DFT results

We ran optB86b-vdW on tetragonal Rb₂KScF₆ and found that its calculated minimum vertical band gap is 6.820 eV.
We ran DFT (PBE) on Ga₂NP (P3m1) and found that its calculated density is 4.743 g/cm^3, its mean distance to the closest neighbouring atom is 2.090 angstrom, its cell parameter a is 3.554 angstrom, its unit-cell edge length c is 5.903 angstrom and its mean distance between the phosphorus site and the 4 closest atoms is 2.303 angstrom.
When MoIr₉ (P6̄m2) is calculated with DFT (PBEsol), the mean atomic volume is 14.2 A^3/atom.
When ordered NaMg₀.₅Cd₀.₅ (P6₃/mmc) is calculated with MACE-MPA-0 (machine-learned potential), the E_form is -0.02 eV per atom.
We ran r2SCAN meta-GGA on wurtzite CdO (P63mc) and found that its mean atomic volume is 16.5 A^3/atom. In experiments on CdO (Fm-3m), the volume is 12.94 Å³/atom (diffraction).
When ordered MoSSe₀.₅Te₀.₅ (P3m1) (-1% uniaxial strain along [11-20]) is calculated with SCAN, the calculated energy band gap is 0.30 eV.
We ran r2SCAN meta-GGA on ordered Ta₀.₃₇₅Nb₀.₆₂₅N (P3m1) and found that its calculated energy band gap is 0.00 eV.
When bulk Janus 3R-MoSSe (at 4 GPa) is calculated with rSCAN, the calculated minimum vertical band gap is 1.837 eV.
When Ti2HfCN2 (P3m1) is calculated with PET-OMat-S (machine-learned potential), the mean atomic volume is 10.6 A^3/atom.
When Pt₃PdGeSi₃ (Pm) is calculated with vdW-DF2, the N(E) within ~0.2 eV of EF is 0.304 states/eV per atom.
We ran MEAM (force field) on MnFe2CoNi8 (Pmm2) and found that its B0 is 185 GPa.
We ran r2SCAN meta-GGA on Heusler TiCo₂Sn and found that its largest local magnetic moment (spin contribution) is 1.255 μB, its νH is 0.273, its longitudinal sound velocity vl (polycrystalline) is 5.878 km/s, its isotropic aggregate VS is 3.284 km/s and its elastic Debye temperature θD is 452.8 K. Measurements on it find an ordered moment of 1.03 μB (for Co, Moment per Co).
We ran PBEsol0 on Pb2SSe (P3m1) and found that its calculated energy band gap is 2.06 eV. Experiment gives PbS0.5Se0.5 (alloy, Fm-3m) a band gap of 0.33 eV (300 K).
We ran r2SCAN meta-GGA on Ga4As3Sb (R3m) (-1.6% biaxial strain in the (0001) plane) and found that its cell parameter a is 4.027 angstrom, its unit-cell edge length c is 40.41 angstrom, its calculated density is 5.490 g/cm^3, its mean distance to the closest neighbouring atom is 2.465 angstrom, its shortest As nearest-neighbour distance is 2.441 angstrom and its distance from arsenic to the furthest atom in its first coordination sphere is 2.463 angstrom.
We ran MACE-MPA-0 (machine-learned potential) on CaF2-type cobalt disilicide (-3% uniaxial strain along [110]) and found that its frequency of the lowest Γ-point optical mode (negative values denote imaginary frequencies) is 300.7 1/cm.
We ran DFT (PBE) on Ta3Se8 (R-3) and found that its N(E) within ~0.4 eV of EF is 0.471 states/eV per atom.
When ordered ZnSe₀.₄Te₀.₆ (R3m) is calculated with MACE-MPA-0 (machine-learned potential), the mean atomic volume is 27.4 A^3/atom.
We ran r2SCAN meta-GGA on AlB₅N₆ (P6̄m2) and found that its calculated minimum vertical band gap is 3.302 eV.
When 2H-CuGaO2 (P63/mmc) is calculated with PBE+D3(BJ), the E_form is -1.34 eV per atom.
We ran DFT (PBE) on LaYAl2O6 (I-42m) and found that its mean atomic volume is 10.7 A^3/atom.
When MnFeO₃ (R3c) is calculated with WC (remark: not the ground state), the largest local magnetic moment (spin contribution) is 3.335 μB.
We ran HSE06@PBE on K₄ZnAs₂ (R3̄m) and found that its calculated minimum vertical band gap is 1.449 eV.
We ran DFT (PBE) on W (Im-3m) (-1% biaxial strain in the (001) plane) (remark: doubtful) and found that its strain energy is 5.366 meV atom⁻¹.
When Rb₂N₂O₃Se₂S (Pm) (-0.8% biaxial strain in the (001) plane) is calculated with MACE-MPA-0+D3(BJ) (machine-learned potential), the strain energy is 0.254 meV atom⁻¹ and the direction-averaged in-plane stress σip (positive for tension) is -0.218 GPa.
We ran GFN1-xTB (tight binding) on AlB₃N₄ (Imm2) (remark: doubtful: it relaxed to a cell whose proportions differ from the given one's by over 8%) and found that its CBM effective mass is 1.39 m_0.
When La₂FeAlO₆ (Fm3̄m) (at 7.5 GPa) is calculated with PBEsol+U, the magnetic moment per atom is 0.50 μ_B/atom.
We ran PW91 on ordered CdS₀.₂₅Se₀.₅Te₀.₂₅ (P3m1) (P3m1 order with 30% unlike pairs) (remark: doubtful: it includes the strain energy of another functional's geometry) and found that its E_form is -0.55 eV per atom.
When NaFeMnO4 (Imma) (-1.5% uniaxial strain along [001]) is calculated with DFT (PBEsol), the magnetic moment per atom is 0.27 μ_B/atom.
We ran rVV10 on TiReTe₄ (P6̄m2) (at 3 GPa) and found that its magnetic moment per atom is 0.05 μ_B/atom.
We ran DFT-LDA on ordered Sc₀.₈Al₀.₂N (R3̄m) and found that its mean atomic volume is 10.3 A^3/atom.
We ran r2SCAN meta-GGA on cubic potassium tantalate (started as P4/mbm) and found that its mean atomic volume is 12.8 A^3/atom. Experimentally, it has a volume of 12.69 Å³/atom (298 K, diffraction).
We ran DFT (PBEsol) on ordered Mg₀.₁₂₅Zn₀.₈₇₅O (Pm) and found that its CBM effective mass is 0.16 m_0.